KOs2O6 (Fd-3m): calculated and measured properties

Lattice constant a. Calculations give 10.16 Å with revPBE+D3, 10.13 Å with vdW-DF3-opt2, 10.11 Å with AM05, 10.07 Å with r2SCAN+D3, 10.16 Å with revTPSS, 10.07 Å with PBE0, 10.07 Å with PBEsol, 10.09 Å with MS2, 10.08 Å with HSE06, 10.09 Å with r²SCAN, 10.19 Å with PBE, 10.25 Å with RPBE, 10.01 Å with LDA and 10.07 Å with r2SCAN+D4. In the lab it is 10.086 Å (diffraction) and 10.101 Å (cubic beta-pyrochlore, X-ray diffraction).

Debye temperature. Calculations give 482 K with LDA, 472 K with revPBE, 486 K with AM05, 470 K with BEEF-vdW, 463 K with BLYP, 470 K with LAK, 473 K with r2SCAN+D4, 473 K with r2SCAN+D3, 473 K with optB88-vdW, 471 K with r2SCAN+rVV10, 460 K with rVV10, 475 K with PBE, 482 K with PBEsol and 476 K with optB86b-vdW. Experiment gives 280 K (β-pyrochlore).

Band gap. Calculations give 0.00 eV with HSE06, 0.00 eV with PBEsol, 0.00 eV with revPBE+D3, 0.00 eV with r2SCAN+rVV10, 0.00 eV with revPBE, 0.00 eV with SCAN, 0.00 eV with LDA, 0.00 eV with r2SCAN, corrected for spin-orbit coupling, 0.00 eV with r2SCAN+rVV10, corrected for spin-orbit coupling, 0.00 eV with r²SCAN, 0.00 eV with optB88-vdW, 0.00 eV with PBE, 0.28 eV with HSE06+D3 and 0.00 eV with PBE0. Measurements give 0 eV (a metal, no gap).